DFT (r2SCAN) gives the (011) surface of Sc3Cu4Si4 [Immm] a surface energy of 1.8 J/m2.

RPBE predicts that the (001) face of SrPd5Sn3 [Cmcm] has a surface energy of 0.8 J/m2.

DFT-PBEsol gives YCoGa [Pnma] a density of 7.06 g/cm³, an energy above competing phases of -23 meV/atom and a states at Fermi level of 0.68 per eV per atom.

hybrid DFT (HSE06) predicts that CoAl2O4 [Fd-3m] has a calculated band gap of 5.1 eV. As measured, CoAl2O4 (Fd-3m) has a band gap of 3.9 eV (powder, nanostructure, diffuse reflectance).